Simulation summary

A Ru-for-Co substitution (Ru_Co) in CaCo2SiP (space group I4mm, tetragonal) (1 in 10) was studied in DFT-r2SCAN, where its lattice parameter along the a axis equals 3.831 Å, its unit cell dimension c equals 9.808 Å, its mean distance between the dopant and its 4 nearest neighbours equals 2.296 Å and its atomic volume change ΔΩ/Ω_0 equals 1.715 %.
A Sr-for-Ca substitution (Sr_Ca) in calcium hexafluorozirconate (space group Cmme, orthorhombic) (1 in 4) was studied in DFT-r2SCAN, where its lattice parameter along the a axis equals 7.515 Å, its b lattice parameter equals 10.67 Å, its unit cell dimension c equals 5.209 Å, its mean distance between the dopant and its 6 nearest neighbours equals 2.422 Å and its atomic volume change ΔΩ/Ω_0 equals 1.985 %.
Within DFT-r2SCAN, O substituting for N (site 4 of 6) in HfZr4MoN6 (space group P3m1) (1 in 24) is found to have a lattice parameter along the a axis of 3.122 Å, a unit cell dimension c of 16.51 Å, a mean distance between the dopant and its 6 nearest neighbours of 2.309 Å and an atomic volume change ΔΩ/Ω_0 of 0.035 %.
Within DFT-r2SCAN, CsGaSe2 (space group C2/c) is found to have a lattice parameter along the a axis of 7.764 Å, a b lattice parameter of 12.69 Å and a unit cell dimension c of 6.196 Å. Measurements on CsGaSe2 (C2/c) find a = 7.646, b = 12.534, c = 6.163 Å (single crystal, 123 K, single-crystal X-ray diffraction, on the paper's own axes).
Within DFT-r2SCAN, a Hf-for-Zr substitution (Hf_Zr) (8-fold site) in Zr5Ge3N (space group P6_3/mcm, hexagonal) (10% Hf) is found to have a lattice parameter along the a axis of 7.984 Å, a unit cell dimension c of 5.652 Å, a mean distance between the dopant and its 8 nearest neighbours of 2.805 Å and an atomic volume change ΔΩ/Ω_0 of -0.429 %.
A Ga-for-Sn substitution (Ga_Sn) (next to 3 S and 3 Se) in SnGe2SSe2 (space group P3m1, trigonal) (25% Ga) was studied in DFT-r2SCAN, where its lattice parameter along the a axis equals 3.897 Å, its unit cell dimension c equals 21.54 Å, its mean distance between the dopant and its 6 nearest neighbours equals 2.790 Å and its atomic volume change ΔΩ/Ω_0 equals -2.829 %.
Within DFT-r2SCAN, Fe substituting for Zn (site 2 of 3) in HgZn3Se2Te2 (space group R3m) (1 in 12) is found to have a lattice parameter along the a axis of 4.230 Å, a unit cell dimension c of 42.05 Å and an atomic volume change ΔΩ/Ω_0 of -0.258 %.
ZrIrNi (space group P2_1/m, monoclinic) was studied in DFT-r2SCAN, where its lattice parameter along the a axis equals 4.171 Å, its b lattice parameter equals 5.026 Å, its unit cell dimension c equals 4.995 Å, its mass density equals 11.94 g/cc, its ⟨d_NN⟩ equals 2.607 Å and its mean separation ⟨d⟩ between zirconium and its 15 closest neighbors equals 3.019 Å.
Within DFT-r2SCAN, a Ge-for-C substitution (Ge_C) (next to 3 Hf and 3 V) in Hf2VC3 (space group P-3m1, trigonal) (1 in 12) is found to have a lattice parameter along the a axis of 3.261 Å, a unit cell dimension c of 7.693 Å and an atomic volume change ΔΩ/Ω_0 of 5.084 %.
Within DFT-r2SCAN, Ni2AgAl3 (space group P3m1, trigonal) is found to have a lattice parameter along the a axis of 2.777 Å, a unit cell dimension c of 12.39 Å, a mass density of 6.145 g/cc, a ⟨d_NN⟩ of 2.486 Å and a closest atom–atom distance of 2.405 Å.
Within DFT-r2SCAN, Ge5Si7C4 (space group P1, triclinic) is found to have a lattice parameter along the a axis of 3.508 Å, a b lattice parameter of 6.098 Å and a unit cell dimension c of 12.46 Å.
Within r2SCAN+rVV10, PbSnS2 (space group P2_1/c, monoclinic) is found to have a lattice parameter along the a axis of 5.947 Å, a b lattice parameter of 11.50 Å and a unit cell dimension c of 5.949 Å.